DFT results

[SevenNet-l3i5 (machine-learned potential)] tetragonal Rb2SeBr4 in I4/mmm: elastic constant C44 = 3.33 GPa, Poisson's ratio (Hill average) = 0.262, longitudinal speed of sound in a polycrystal = 1.905 km/s, transverse speed of sound in a polycrystal = 1.083 km/s, elastic Debye temperature = 103.5 K
[DFT-PBEsol] CdZn2Se2Te in P3m1: elastic constant C44 = 17.41 GPa, Poisson's ratio (Hill average) = 0.332, longitudinal speed of sound in a polycrystal = 3.776 km/s, transverse speed of sound in a polycrystal = 1.895 km/s, elastic Debye temperature = 213.5 K
[DFT (LDA)] cubic InAuHf in F-43m: elastic constant C44 = 72.93 GPa, Poisson's ratio (Hill average) = 0.312, longitudinal speed of sound in a polycrystal = 4.207 km/s, transverse speed of sound in a polycrystal = 2.200 km/s, elastic Debye temperature = 265.0 K
[PET-OMat-S (machine-learned potential)] tetragonal TiKF2Cl2 in P4/mmm: elastic constant C44 = 11.00 GPa, Poisson's ratio (Hill average) = 0.287, longitudinal speed of sound in a polycrystal = 5.460 km/s, transverse speed of sound in a polycrystal = 2.982 km/s, elastic Debye temperature = 354.9 K
[MACE-MPA-0 (machine-learned potential)] hexagonal In2Ba in P63/mmc: elastic constant C44 = 36.77 GPa, Poisson's ratio (Hill average) = 0.161, longitudinal speed of sound in a polycrystal = 3.175 km/s, transverse speed of sound in a polycrystal = 2.019 km/s, elastic Debye temperature = 208.7 K
[PET-MAD-S 1.6+D3(BJ) (machine-learned potential)] rhombohedral TiNa3F7 in R3m: elastic constant C44 = 32.91 GPa, highest zone-centre vibration of the computed cell = 562.4 cm⁻¹, Poisson's ratio (Hill average) = 0.362, longitudinal speed of sound in a polycrystal = 4.730 km/s, transverse speed of sound in a polycrystal = 2.202 km/s, elastic Debye temperature = 319.1 K
[DFT-PBEsol] tetragonal SnCdCuAgSe4 in I-4: elastic constant C44 = 24.61 GPa, Poisson's ratio (Hill average) = 0.365, longitudinal speed of sound in a polycrystal = 3.726 km/s, transverse speed of sound in a polycrystal = 1.720 km/s, elastic Debye temperature = 195.9 K
[PET-OMat-S (machine-learned potential)] MgZnSe2 in I-42d: elastic constant C44 = 29.17 GPa, Poisson's ratio (Hill average) = 0.315, longitudinal speed of sound in a polycrystal = 4.383 km/s, transverse speed of sound in a polycrystal = 2.280 km/s, elastic Debye temperature = 258.8 K
[PET-MAD-S 1.6 (machine-learned potential)] stannite CdCu2GeS4: elastic constant C44 = 36.61 GPa, Poisson's ratio (Hill average) = 0.338, longitudinal speed of sound in a polycrystal = 4.779 km/s, transverse speed of sound in a polycrystal = 2.364 km/s, elastic Debye temperature = 292.1 K
[PET-MAD-S 1.6 (machine-learned potential)] Ga2AlAsSb2 in P3m1: elastic constant C44 = 29.21 GPa, Poisson's ratio (Hill average) = 0.255, Vickers hardness (empirical estimate) = 4.754 GPa, longitudinal speed of sound in a polycrystal = 4.396 km/s, transverse speed of sound in a polycrystal = 2.520 km/s, elastic Debye temperature = 277.6 K
[MACE-MPA-0 (machine-learned potential)] Hf3TiPd2 in P4mm: elastic constant C44 = 69.91 GPa, Poisson's ratio (Hill average) = 0.339, longitudinal speed of sound in a polycrystal = 4.211 km/s, transverse speed of sound in a polycrystal = 2.080 km/s, elastic Debye temperature = 262.0 K
[MACE-MPA-0 (machine-learned potential)] tetragonal NiRu2W in P4/mmm: elastic constant C44 = 172.2 GPa, Poisson's ratio (Hill average) = 0.301, longitudinal speed of sound in a polycrystal = 6.117 km/s, transverse speed of sound in a polycrystal = 3.261 km/s, elastic Debye temperature = 455.2 K
[PET-OMAD-S (machine-learned potential)] tetragonal Mo5V2Ta in I4/mmm: elastic constant C44 = 50.45 GPa, Poisson's ratio (Hill average) = 0.360, longitudinal speed of sound in a polycrystal = 5.515 km/s, transverse speed of sound in a polycrystal = 2.580 km/s, elastic Debye temperature = 351.1 K
[MACE-MPA-0 (machine-learned potential)] rhombohedral ScRbC2S6 in R-3 (remark: doubtful: it relaxed to a cell whose proportions differ from the given one's by over 8%): elastic constant C44 = 6.63 GPa, highest zone-centre vibration of the computed cell = 822.8 cm⁻¹, Poisson's ratio (Hill average) = 0.378, longitudinal speed of sound in a polycrystal = 3.922 km/s, transverse speed of sound in a polycrystal = 1.735 km/s, elastic Debye temperature = 200.5 K
[rVV10] trigonal ThK2Br6 in P-31m: elastic constant C44 = 2.60 GPa, highest zone-centre vibration of the computed cell = 169.6 cm⁻¹, Poisson's ratio (Hill average) = 0.340
[HSEsol] cubic GaCuLaCa in F-43m: elastic constant C44 = 35.70 GPa, Poisson's ratio (Hill average) = 0.274, longitudinal speed of sound in a polycrystal = 4.056 km/s, transverse speed of sound in a polycrystal = 2.262 km/s, elastic Debye temperature = 259.2 K
[PET-MAD-S 1.6+D3(BJ) (machine-learned potential)] trigonal Ba5Sb4O15 in P-3m1: elastic constant C44 = 53.51 GPa, Poisson's ratio (Hill average) = 0.275, longitudinal speed of sound in a polycrystal = 5.428 km/s, transverse speed of sound in a polycrystal = 3.024 km/s, elastic Debye temperature = 413.4 K
[GAM] tetragonal Ru2TiGe in P4/mmm: elastic constant C44 = 153.1 GPa, Poisson's ratio (Hill average) = 0.233, longitudinal speed of sound in a polycrystal = 6.529 km/s, transverse speed of sound in a polycrystal = 3.850 km/s, elastic Debye temperature = 529.0 K [measured: Ru2TiGe (Fm-3m): Debye temperature = 487 K (polycrystal, calorimetric, low-temperature heat capacity)]
[PET-MAD-S 1.6+D3(BJ) (machine-learned potential)] rhombohedral ZrGe5N8 in R-3m: elastic constant C44 = 135.0 GPa, Poisson's ratio (Hill average) = 0.232, longitudinal speed of sound in a polycrystal = 8.090 km/s, transverse speed of sound in a polycrystal = 4.778 km/s, elastic Debye temperature = 720.3 K
[PBE0] rhombohedral Y2MgSiO6 in R-3: elastic constant C44 = 64.10 GPa, Poisson's ratio (Hill average) = 0.303, longitudinal speed of sound in a polycrystal = 7.327 km/s, transverse speed of sound in a polycrystal = 3.894 km/s, elastic Debye temperature = 597.0 K
[SevenNet-l3i5 (machine-learned potential)] FeNi2MgN in P4/mmm: elastic constant C44 = 37.30 GPa, Poisson's ratio (Hill average) = 0.339, longitudinal speed of sound in a polycrystal = 5.843 km/s, transverse speed of sound in a polycrystal = 2.886 km/s, elastic Debye temperature = 431.5 K
[PET-OMat-S (machine-learned potential)] rhombohedral RuLa2Ca in R-3m: elastic constant C44 = 7.44 GPa, Poisson's ratio (Hill average) = 0.301, longitudinal speed of sound in a polycrystal = 2.652 km/s, transverse speed of sound in a polycrystal = 1.415 km/s, elastic Debye temperature = 142.7 K
[MACE-MPA-0 (machine-learned potential)] NaZnP in P63/mmc: elastic constant C44 = 18.32 GPa, Poisson's ratio (Hill average) = 0.259, longitudinal speed of sound in a polycrystal = 4.949 km/s, transverse speed of sound in a polycrystal = 2.822 km/s, elastic Debye temperature = 340.6 K
[PET-OMat-S (machine-learned potential)] rhombohedral CuRh3Ca2 in R-3m: elastic constant C44 = 40.83 GPa, Poisson's ratio (Hill average) = 0.310, longitudinal speed of sound in a polycrystal = 4.893 km/s, transverse speed of sound in a polycrystal = 2.568 km/s, elastic Debye temperature = 328.2 K
[PET-OMat-S (machine-learned potential)] rhombohedral Sn2NaKBr6 in R3: elastic constant C44 = 4.10 GPa, highest zone-centre vibration of the computed cell = 160.4 cm⁻¹, Poisson's ratio (Hill average) = 0.284, longitudinal speed of sound in a polycrystal = 1.758 km/s, transverse speed of sound in a polycrystal = 0.966 km/s, elastic Debye temperature = 95.82 K
[DFT-r2SCAN] tetragonal ZrTe in P4/nmm: elastic constant C44 = 17.98 GPa, Poisson's ratio (Hill average) = 0.201, longitudinal speed of sound in a polycrystal = 3.437 km/s, transverse speed of sound in a polycrystal = 2.104 km/s, elastic Debye temperature = 232.2 K
[PET-MAD-S 1.6 (machine-learned potential)] Ga4PAsSb2 in I-4: elastic constant C44 = 48.09 GPa, Poisson's ratio (Hill average) = 0.239, Vickers hardness (empirical estimate) = 5.597 GPa, longitudinal speed of sound in a polycrystal = 4.543 km/s, transverse speed of sound in a polycrystal = 2.660 km/s, elastic Debye temperature = 300.7 K
[PET-MAD-S 1.6 (machine-learned potential)] trigonal Zn2Cd3MgS6 in P3m1: elastic constant C44 = 16.54 GPa, Poisson's ratio (Hill average) = 0.359, longitudinal speed of sound in a polycrystal = 4.647 km/s, transverse speed of sound in a polycrystal = 2.180 km/s, elastic Debye temperature = 257.1 K
[PET-OMat-S (machine-learned potential)] LiPd2Au9 in P-3m1: elastic constant C44 = 19.39 GPa, Poisson's ratio (Hill average) = 0.413, longitudinal speed of sound in a polycrystal = 3.132 km/s, transverse speed of sound in a polycrystal = 1.208 km/s, elastic Debye temperature = 158.2 K
[PET-OMat-S (machine-learned potential)] trigonal IrKS2 in P-3m1: elastic constant C44 = 28.36 GPa, Poisson's ratio (Hill average) = 0.258, longitudinal speed of sound in a polycrystal = 4.549 km/s, transverse speed of sound in a polycrystal = 2.598 km/s, elastic Debye temperature = 312.7 K
[PET-OMat-S (machine-learned potential)] Zr4RhGa in I422: elastic constant C44 = 36.54 GPa, Poisson's ratio (Hill average) = 0.384, longitudinal speed of sound in a polycrystal = 4.453 km/s, transverse speed of sound in a polycrystal = 1.933 km/s, elastic Debye temperature = 239.2 K
[SevenNet-l3i5 (machine-learned potential)] Ag8Al in I4/mmm: elastic constant C44 = 25.80 GPa, Poisson's ratio (Hill average) = 0.402, longitudinal speed of sound in a polycrystal = 3.562 km/s, transverse speed of sound in a polycrystal = 1.440 km/s, elastic Debye temperature = 186.4 K